DFT results

compound; space group; system; theory; volume [Å³/atom]; expt.
Ag3O; P-31m; -; r²SCAN; 15; volume 15.16 Å³/atom (diffraction)
In6AsP2Sb3; C2/m; -; HSE; 25; -
double perovskite Sr2AlTaO6; Fm-3m; at 2 GPa; GGA-PBEsol; 12; -
AuSrAs; P63/mmc; -; r²SCAN; 25; -
YAgCa2; P4mm; -; TPSS; 32; -
CoHfGe2; P4/nmm; -; DFT-LDA; 15; -
In4PAs2Sb; R3m; -; HISS+SOC; 29; -
Rh2RuHfB; P4/mmm; -; MACE-MPA-0 (machine-learned potential); 14; -
Pb4SSeTe2; R3m; -; GGA-PBEsol; 30; -
CaC2-type BaO2; -; (110)-plane biaxial strain: -4.5%; r²SCAN; 16; unstrained BaO2 (I4/mmm): volume 16.52 Å³/atom (diffraction)
Mg2GaAl2; P2/m; -; r²SCAN; 18; -
Ga2CdS4; P-42m; -; DFT-LDA; 22; Ga2CdS4 (I-4): volume 22.37 Å³/atom (diffraction)
L12 Al3Y; -; -; r²SCAN; 19; -
CuFeS; P4/nmm; -; GGA-PBEsol; 13; -
KCaBr3; Cmcm; -; WC; 32; -
CsNbCl6; R-3m; -; GGA-PBEsol; 32; -
CrIr3; Pm-3m; -; r²SCAN; 14; -
ZnMg3O4; Pm-3m; -4.5% [111] uniaxial strain; MACE-MPA-0 (machine-learned potential); 10; -
VAlO4; Fd-3m; -; PBEsol+U; 11; -
Hg3CdO4; Pm-3m; -; DFT-LDA; 13; -
Ga2Pt2Ba; I4/mmm; -; r²SCAN; 21; -
NaHS; I4mm; -; DFT-LDA; 17; -
Ga2In2AsP2Sb; P2; (100)-plane biaxial strain: +1%; GGA-PBEsol; 26; -
Al4P2AsSb; R3m; -; GFN1-xTB (tight binding); 22; -